DFT results

In experiments on MgTiO3 (R-3), the band gap is 3.7 eV (298 K). PBE0 predicts that tetragonal magnesium titanium oxide (MgTiO3) (P4mm) has a calculated band-gap energy of 5.43 eV.
DFT-LDA gives hexagonal tungsten nitride (WN) (P6_3/mmc) an average DOS within approximately ±0.2 eV of the Fermi level of 0.398 states/eV per atom and an average electron speed at the Fermi level of 8.022 10⁵ m/s.
SevenNet-l3i5 (machine-learned potential) gives Bi2RuAlO6 (P4/mmm) an average volume per atom of 11.7 Å^3/atom.
PET-OMat-S+D3(BJ) (machine-learned potential) predicts that monoclinic AlMgSe2I (P2/m) has an E_form of -0.76 eV per atom.
As measured, LaScO3 (Pnma) has a static permittivity of 30 (298 K). DFT (PBEsol) gives trigonal lanthanum scandium oxide (LaScO3) (P-3m1) an ε(0) of 28.2.
DFT (PBEsol) gives Ti2ZrC3 (I4/mmm) an average volume per atom of 11.0 Å^3/atom.
DFT (PBEsol) predicts that a two-dimensional (2D) nanosheet of SbInSe2Te has a lowest zone-centre optic mode frequency (negative when imaginary) of 26.96 cm-1.
HSE06@PBE gives Ruddlesden-Popper Sr2HfO4 (I4/mmm) a calculated band-gap energy of 5.50 eV.
PET-OMAD-S (machine-learned potential) gives In7P5As2 (C2) (C2 order with 48% unlike pairs) (remark: without LO-TO splitting) an ω_max(Γ) of 331 cm-1.
PET-OMAD-S (machine-learned potential) predicts that tetragonal lead strontium titanium oxide (PbSrTi2O6) (P4/mmm) (cell parameters taken from BaSrTi2O6) has a lowest zone-centre optic mode frequency (negative when imaginary) of -157.2 cm-1.
DFT (PBEsol) predicts that tetragonal barium lead tin oxide (BaPbSn2O6) (P4/mmm) (strained +1.2% in shear between [100] and [001]) (remark: doubtful) has a directionally averaged hole effective mass (harmonic mean) of 1.408 m0.
DFT (PBEsol) predicts that trigonal Zr2N2S (P-3m1) has a CBM effective mass of 0.42 m0.
DFT (PBE) gives LuNi5 (P6/mmm) (+2.25% shear strain between [0001] and [11-20]) a net magnetic moment μ of 0.26 μB per atom.
In the lab, SrRuO3 (Pnma) shows an ordered moment of 1.4 μB (for Ru, neutron powder diffraction). DFT (PBEsol) gives tetragonal strontium ruthenium oxide (SrRuO3) (I4/mcm) an average DOS within approximately ±0.2 eV of the Fermi level of 0.523 states/eV per atom, a degree of spin polarisation around EF of -23.90 % and a highest spin moment of any atom of 1.198 Bohr magnetons.
DFT (PBE) gives orthorhombic K2SbNbO6 (Pmm2) a calculated band-gap energy of 0.45 eV.
CHGNet 0.3.0 (machine-learned potential) predicts that trigonal hafnium chromium oxide (HfCrO2) (P321) has an average volume per atom of 12.3 Å^3/atom.
DFT (PBE) gives rhombohedral Sr2NCl (R-3m) an ε(0) of 15.9.
DFT (PBEsol) gives cubic scandium nickel antimonide (ScNiSb) (F-43m) (cell parameters taken from LuNiSb) an avg. NN distance rNN of 2.674 Å and an average distance from the Sc site to its 4 nearest neighbors of 2.674 Å.
r2SCAN+D4 gives orthorhombic Hg2Cd5SeTe6 (Imm2) a calculated min. direct gap of 0.549 eV.
revPBE predicts that rhombohedral ordered Cs0.5K0.5F (R-3m) has a CBM effective mass of 0.47 m0.
DFT (PBE) predicts that monoclinic GaInNAs (Pm) ((001) in-plane biaxial strain of +1%, no out-of-plane cell relaxation) has an avg. NN distance rNN of 2.198 Å, a distance from indium to the closest atom in its first coordination shell of 2.190 Å and a largest In–ligand distance in the first coordination shell of 2.525 Å.
r2SCAN meta-GGA predicts that Ti3Co3Ge2Si (P-6) (+3.6% uniaxial strain along [1-100]) has a mean lateral strain ε_lat of -1.022 %.
LAK gives rhombohedral ordered Hg0.5Cd0.5Se0.5Te0.5 (R3m) (remark: doubtful: it includes the strain energy of another functional's geometry) an E_form of -0.38 eV per atom.
DFT (PBEsol) predicts that tetragonal magnesium tin titanium oxide (Mg2SnTiO6) (P4/mmm) (at a pressure of 3 GPa) has an a of 5.475 Å, a lattice constant c of 3.887 Å, a volumetric mass density of 4.435 g/cc, an avg. NN distance rNN of 2.078 Å and an average distance from the Mg site to its 12 nearest neighbors of 2.741 Å.
DFT (PBE) gives NaZnF3 (Cmcm) (at 16 GPa) an a of 2.956 Å, a b of 9.476 Å, a lattice constant c of 7.254 Å, a volumetric mass density of 4.753 g/cc, an avg. NN distance rNN of 2.034 Å and an average distance from the Na site to its 6 nearest neighbors of 2.244 Å.
r2SCAN meta-GGA predicts that tetragonal rubidium potassium oxide (RbKO) (P4/nmm) has a CBM effective mass of 0.45 m0.
r2SCAN meta-GGA predicts that monoclinic hafnium zirconium tungsten carbide (Hf4ZrW3C8) (Cm) ((001) biaxial strain, ε = -2.4%) has an average DOS within approximately ±0.4 eV of the Fermi level of 0.246 states/eV per atom.
DFT (PBE) predicts that hexagonal lithium nitride (Li3N) (P6/mmm) ((0001) in-plane biaxial strain of +2%, no out-of-plane cell relaxation) has a strain energy Es of 3.989 meV per atom and a mean in-plane stress (negative in compression) of 2.756 GPa.
AM05+U gives SrEuTi2O6 (I-42m) a highest spin moment of any atom of 6.708 Bohr magnetons.
DFT-LDA predicts that In3AlB2N6 (Cm) (remark: doubtful: the gap is so narrow that the bands may be crossed or inverted) has a calculated band-gap energy of 0.03 eV.
DFT (PBEsol) predicts that Pb3ZnTaP4 (P-43m) (at 8 GPa) has a calculated band-gap energy of 0.00 eV.
DFT (PBEsol) predicts that monoclinic chromium titanium sulfide (Cr2TiS4) (C2/m) (-2% [001] uniaxial strain) has a largest S–ligand distance in the first coordination shell of 2.453 Å and a mean lateral strain ε_lat of 0.531 %.